First-principles data

LDA predicts that TbMnO3 (terbium manganite) (Pnma, #62) (remark: 4f moments left out) has a Mn spin moment of 2.77 μB. When it is measured, the ordered moment is 3.9 μB (single crystal, for Mn, 15 K, neutron diffraction).

RPBE predicts that Bi2MnTe4 (manganese bismuth telluride) (R-3m, #166) (remark: it relaxed far from the starting structure) has a Mn spin moment of 4.35 μB. In experiments on it, the ordered moment is 4.04 μB (for Mn, 10 K, neutron powder diffraction).

vdW-DF2 gives Mn3Sn intermetallic (P6_3/mmc, #194) a Mn spin moment of 2.66 μB. In experiments on it, the ordered moment is 2.54 μB (single crystal, for Mn, single-crystal neutron diffraction at 300 K).

AM05 predicts that K2Mn(SO4)2·2H2O (P-1, #2) has a Mn spin moment of 4.16 μB.

r2SCAN predicts that MnGeP2 (I-42d) has a Mn spin moment of 3.91 μB.

optB88-vdW gives alpha-MnAs (P63/mmc) a Mn spin moment of 2.87 μB and an As spin moment of 0.11 μB. As measured, MnAs (P63/mmc) has an ordered moment of 3.5 μB (NiAs type, powder, for Mn, 130 K, magnetic form factor extrapolated to zero scattering vector, neutron diffraction) and an ordered moment of 0.23 μB (NiAs type, for As, induced, antiparallel to Mn moment, neutron diffraction).

LDA predicts that MnWO4 (P2/c) has a Mn spin moment of 3.63 μB. As measured, it has an ordered moment of 4.6 μB (for Mn, at a low temperature, by neutron powder diffraction, on a polycrystal).

HSE06 predicts that MnNa2Ge2Se6 (I4/mcm, #140) has a Mn spin moment of 4.43 μB.

r²SCAN+D4 predicts that Mn3Si (Fm-3m) has a Mn spin moment of 3.04 μB. As measured, Mn3Si (Fm-3m) has an ordered moment of 1.72 μB (DO3, for Mn, B site).

revPBE predicts that ZnMn2O4 (I41/amd) has a Mn spin moment of 3.14 μB.

r²SCAN+D4 predicts that iseite (Mo3Mn2O8) has a Mn spin moment of 4.05 μB and a Mo spin moment of 0.01 μB. In the lab, Mo3Mn2O8 (P63mc) shows an ordered moment of 4.2 μB (for Mn, with the two Mn sites' moments constrained to be equal, at 2 K, by neutron diffraction, on a powder).

r2SCAN gives MnGa4 intermetallic (Im-3m, #229) a Mn spin moment of 1.90 μB. Experimentally, MnGa4 (Im-3m) has an ordered moment of 0.8 μB (for Mn, at 1.5 K, by neutron powder diffraction, on a polycrystal).